First-principles data

Al3B2P4As [Cm], (010) surface, 3.6 Å film / DFT-HSE06 / computed smallest direct gap 2.473 eV
Sc2S3 [Fddd], (010) surface, 10.3 Å film / DFT-r2SCAN / computed smallest direct gap 1.522 eV [measured: bulk Sc2S3 (Fddd): band gap 2.53 eV (powder, diffuse reflection spectroscopy)]
Mg3Bi2 [R-3c] / DFT-r2SCAN (remark: doubtful: the gap is so narrow that the bands may be crossed or inverted) / computed smallest direct gap 0.088 eV
Pb4SnS5 [C2/m], (100) surface, 12.0 Å film / HISS+SOC / computed smallest direct gap 1.413 eV
monoclinic yttrium tin telluride (Y2SnTe4) [C2/m], (0 0 1) surface plane, thickness t = 20.3 Å / DFT-PBEsol / computed smallest direct gap 0.435 eV
cesium potassium iodide (Cs2KI3), slab model of the (11-20) surface, ~10 Å slab cut parallel to the {110} planes of the cubic parent structure / DFT-HSE06 / computed smallest direct gap 4.511 eV
CdSn4Te5 [I4], (110) surface, 7.0 Å film / DFT-HSE06 / computed smallest direct gap 1.279 eV
NaLuPo2 [R-3m], (11-20) surface, 4.4 Å film / DFT-HSE06 / computed smallest direct gap 2.400 eV